Simulation summary

Within HSEsol, tetragonal Ga₅NiU [P4/mmm, No. 123] (remark: not the ground state) is found to have a spin polarization near the Fermi level of -12.79 % and a maximum spin magnetic moment on a single atom of 1.852 μ_B.
In the lab, unstrained In2Au (Fm-3m) shows a band gap of 0 eV (a metal, no gap). cubic In₂Au [Fm3̄m, No. 225] (biaxially strained by +3% in the (110) plane, cell otherwise fixed) was studied in TM, where its calculated energy band gap equals 0.00 eV.
Within r2SCAN, monoclinic NbTaScYO₈ [P2, No. 3] (+2% axial strain in the [100] direction) is found to have an E_strained − E_unstrained of 2.654 meV per atom and a uniaxial normal stress (compression negative) of 3.654 GPa.
Within rVV10, triclinic C₆Br₄F₈N₂O₆ [P1̄, No. 2] is found to have an average volume per atom of 15.8 Å³/atom.
orthorhombic BiEu₂Sb₂ [Immm, No. 71] (under 0.5 GPa pressure) was studied in N12, where its density of electronic states g(E) within roughly 0.2 eV on either side of the Fermi level equals 1.054 states/eV per atom, its spin polarization near the Fermi level equals 64.87 % and its maximum spin magnetic moment on a single atom equals 6.611 μ_B.
monoclinic Sb₂STe₂ [Cm, No. 8] (under 3 GPa pressure) was studied in r2SCAN+D3(BJ), where its lattice parameter a equals 14.65 Å, its b equals 4.056 Å, its unit-cell edge length c equals 9.216 Å, its calculated density equals 6.457 g cm⁻³, its average nearest-neighbour interatomic distance equals 2.713 Å and its shortest center-to-vertex distance in the Te coordination polyhedron equals 2.801 Å.
tetragonal Bi₅CN₄ [I4/m, No. 87] was studied in r2SCAN-L (remark: doubtful: it relaxed to a cell whose proportions differ from the given one's by over 8%), where its average volume per atom equals 18.1 Å³/atom.
Ta4V6GeSi [P-3m1] (+1% biaxial strain in the (0001) plane) was studied in PET-OMAD-S (machine-learned potential), where its average volume per atom equals 14.6 Å³/atom.